First-principles data

| crystal | space group | measured | method | remark | result |
|---|---|---|---|---|---|
| CdGaBr₅ | #15 | - | hybrid DFT (HSE06) | - | theoretical min. direct gap 2.96 eV; bandgap calculated with spin–orbit coupling (SOC) 2.93 eV |
| PrScS₃ | #62 | - | hybrid DFT (HSE06) | 4f levels left out | theoretical min. direct gap 2.87 eV |
| LiCN | #62 | - | hybrid DFT (HSE06) | - | theoretical min. direct gap 7.31 eV; bandgap calculated with spin–orbit coupling (SOC) 7.31 eV |
| HgV₂(P₂O₇)₂ | #2 | - | hybrid DFT (HSE06) | - | theoretical min. direct gap 2.71 eV; bandgap calculated with spin–orbit coupling (SOC) 2.53 eV |
| Bi₆ZnO₇(PO₄)₂ | #5 | - | hybrid DFT (HSE06) | - | theoretical min. direct gap 4.06 eV; bandgap calculated with spin–orbit coupling (SOC) 3.66 eV; theoretical smallest direct gap including spin–orbit coupling (SOC) 3.68 eV |
| Fe₂ScSnO₆ | #1 | - | hybrid DFT (HSE06) | - | theoretical min. direct gap 2.98 eV; bandgap calculated with spin–orbit coupling (SOC) 1.73 eV |
| CaO | #194 | CaO (Fm-3m): smallest direct gap = 7.08 eV (assigned to Γ though others put the least direct gap at X, at an unstated temperature) | DFT (r2SCAN) | - | theoretical min. direct gap 3.63 eV |
| C₅H₇ClN₂NiO₄ | #33 | - | hybrid DFT (HSE06) | - | theoretical min. direct gap 3.41 eV |
| Ti₂PdPtGe₂ | #6 | - | DFT (r2SCAN) | - | theoretical min. direct gap 0.98 eV; bandgap calculated with spin–orbit coupling (SOC) 0.84 eV |
| CdIn₂Se₄ | #121 | CdIn2Se4 (α, P-42m): band gap = 1.55 eV (indirect, photoconductivity); CdIn2Se4 (β): smallest direct gap = 1.49 eV (300 K, unpolarized, absorption) | GW (G₀W₀@r2SCAN) | - | theoretical min. direct gap 1.93 eV; quasiparticle renormalization factor Z at the VBM 0.76; Z_CBM 0.80; bandgap calculated with spin–orbit coupling (SOC) 1.82 eV; theoretical smallest direct gap including spin–orbit coupling (SOC) 1.82 eV |
| Fr₂CoSiO₄ | #36 | - | hybrid DFT (HSE06) | - | theoretical min. direct gap 3.86 eV; bandgap calculated with spin–orbit coupling (SOC) 3.86 eV |
| RbPuTe₄ | #125 | - | r2SCAN+rVV10 | - | theoretical min. direct gap 0.55 eV; bandgap calculated with spin–orbit coupling (SOC) 0.44 eV |
| K3Cr2Br9 | P63/m | - | r2SCAN+U+rVV10 | - | theoretical min. direct gap 2.16 eV |
| K₃Tm₃NpS₈ | #166 | - | hybrid DFT (HSE06) | 4f levels left out | theoretical min. direct gap 3.13 eV |
| CeNdO₂Cl₂ | #99 | - | hybrid DFT (HSE06) | 4f levels left out | theoretical min. direct gap 3.46 eV |
| Sr2YbRuO6 | P21/c | - | hybrid DFT (HSE06) | - | theoretical min. direct gap 2.75 eV |
| BaMnS₃ | #62 | - | hybrid DFT (HSE06) | - | theoretical min. direct gap 1.05 eV |
| C₁₄H₂₁NO₃ | #4 | - | hybrid DFT (HSE06) | - | theoretical min. direct gap 4.60 eV; bandgap calculated with spin–orbit coupling (SOC) 4.59 eV |
| C₁₆H₁₅FO₄ | #2 | - | hybrid DFT (HSE06) | - | theoretical min. direct gap 3.31 eV; bandgap calculated with spin–orbit coupling (SOC) 3.31 eV |
| CH8BeF4LiNO | P21/c | - | hybrid DFT (HSE06) | - | theoretical min. direct gap 8.04 eV; bandgap calculated with spin–orbit coupling (SOC) 8.02 eV |
| K₄As₂O₇ | #15 | - | hybrid DFT (HSE06) | - | theoretical min. direct gap 5.50 eV; bandgap calculated with spin–orbit coupling (SOC) 5.48 eV |
| K₂P₂S₆ | #71 | - | hybrid DFT (HSE06) | - | theoretical min. direct gap 2.65 eV; bandgap calculated with spin–orbit coupling (SOC) 2.63 eV |
| Na₆CaI₈ | #225 | - | hybrid DFT (HSE06) | - | theoretical min. direct gap 4.88 eV; bandgap calculated with spin–orbit coupling (SOC) 4.51 eV; theoretical smallest direct gap including spin–orbit coupling (SOC) 4.51 eV |
| Ag6ClF5 | C2/m | - | hybrid DFT (HSE06) | - | theoretical min. direct gap 1.47 eV; bandgap calculated with spin–orbit coupling (SOC) 1.31 eV; theoretical smallest direct gap including spin–orbit coupling (SOC) 1.43 eV |
| CaCuPtO₄ | #74 | - | r2SCAN+U | - | theoretical min. direct gap 1.71 eV; bandgap calculated with spin–orbit coupling (SOC) 1.60 eV |
| Li₂CeAlH₈ | #2 | - | DFT (r2SCAN) | - | theoretical min. direct gap 0.93 eV |
| Ba7AgGa5Se15 | P31c | - | hybrid DFT (HSE06) | - | theoretical min. direct gap 3.04 eV; bandgap calculated with spin–orbit coupling (SOC) 2.92 eV |
| Ac₂(CN₂)Se₂ | #12 | - | hybrid DFT (HSE06) | - | theoretical min. direct gap 3.88 eV; bandgap calculated with spin–orbit coupling (SOC) 3.68 eV; theoretical smallest direct gap including spin–orbit coupling (SOC) 3.83 eV |
| NaHg₂O₂I | #180 | - | hybrid DFT (HSE06) | - | theoretical min. direct gap 2.74 eV; bandgap calculated with spin–orbit coupling (SOC) 2.32 eV; theoretical smallest direct gap including spin–orbit coupling (SOC) 2.63 eV |
| C₁₁H₁₂CuMoN₂O₉P₂ | #2 | - | hybrid DFT (HSE06) | - | theoretical min. direct gap 3.72 eV |
| CoFeRh₄S₈ | #216 | - | hybrid DFT (HSE06) | - | theoretical min. direct gap 1.57 eV |
| Ca2CoWO6 | P21/c | - | hybrid DFT (HSE06) | - | theoretical min. direct gap 3.67 eV; bandgap calculated with spin–orbit coupling (SOC) 3.50 eV |